Calculated properties

hybrid DFT (HSE06) predicts that cesium hexafluoroniobate (CsNbF6) [Fm-3m] has a theoretical band gap Eg of 7.9 eV.

DFT (r2SCAN) predicts that V2WRu [Fm-3m] has a magnetic moment per atom of 0.0 μB per atom.

r²SCAN+U gives Na5Ni3F18 [C2] (remark: the magnetic order is undecided) a magnetic moment per atom of 0.0 μB per atom.

DD-r²SCANH gives Mg(ClO4)2·4H2O [C2/m] a theoretical band gap Eg of 10.7 eV.

DFT (r2SCAN) gives SrZrO3 [R-3c] a V/N of 14 A^3/atom. Experiment gives SrZrO3 (Pnma) a volume of 13.79 Å³/atom (diffraction).

DFT (r2SCAN) predicts that Co5Ga3 [Immm] has a V/N of 12 A^3/atom.

DFT (r2SCAN) predicts that anhydrous zinc sulfate (ZnSO4) [Pnma] has a magnetic moment per atom of 0.0 μB per atom.

r²SCAN+U gives iron tetrafluoride (FeF4) [P4_2/mnm] a V/N of 13 A^3/atom.

DFT (PBEsol) gives Ti3V2Sb3 [P6_3/mcm] a formation energy from the elements of -0.3 eV/atom.

DFT (r2SCAN) gives BaBeSiO4 [Cm] a bulk modulus K of 96 GPa.

r²SCAN+rVV10 predicts that RbSc2F7 [I4/mmm] has a V/N of 13 A^3/atom.

DFT (r2SCAN) gives NaRe3O2N4 [C2/c] a crystal density of 8.74 g/cm3, an energy relative to the most stable decomposition products of 42 meV atom⁻¹ and an E_coh per atom of 5.54 eV/atom.